Calculated properties

Task: estimate the HSE06+D3 result for orthorhombic C₂H₃P in Cmc2₁, No. 36.
Answer: lattice constant b 5.744 Å, lattice constant c 9.179 Å, density 1.118 g/cm³, mean distance to the nearest neighbour 1.227 Å, shortest distance from P to its first shell of neighbours 1.538 Å and longest distance from P to its first shell of neighbours 1.538 Å

Task: estimate the WC result for tetragonal AuRh₈ in I4/mmm, No. 139 (remark: doubtful: it includes the strain energy of another functional's geometry).
Answer: formation energy 0.08 eV per atom

Q: What does r²SCAN give for rhombohedral Al₇As₃Bi₄ in R3m, No. 160?
A: The formation energy is -0.20 eV per atom.

Task: estimate the r2SCAN+rVV10 result for CrAs2Se6 in R3.
Answer: magnetic moment 0.23 μB per atom

Task: estimate the TASK result for cubic GaMoF₆ in Fm3̄m, No. 225.
Answer: magnetic moment 0.38 μB per atom

Q: What does rev-vdW-DF2 give for orthorhombic NiNO₂F₆ in Cmmm, No. 65 (using the PtNO₂F₆ cell parameters)?
A: The magnetic moment is 0.10 μB per atom.

Task: estimate the SOGGA result for orthorhombic Bi₂MgO₆ in Cmmm, No. 65.
Answer: computed band gap 0.00 eV
As measured, Bi2MgO6 (P42/mnm) has a band gap of 1.8 eV (powder, optical band gap).

Task: estimate the r2SCAN+rVV10 result for hexagonal NiCsF₃ (antiferromagnetic order between adjacent (0001) planes).
Answer: magnetic moment 0.00 μB per atom
Experimentally, NiCsF3 (phase not stated) has a saturation moment per atom of 0.12 μB (4.2 K, not the form ordering near 2.7 K).